crystal & symmetry & system & expt. & functional & volume [Å³/atom] \\
\hline
In & I4/mmm & -2.4% uniaxial strain along [100] & unstrained In (I4/mmm): volume = 26.14 Å³/atom (diffraction) & LDA & 24.9 \\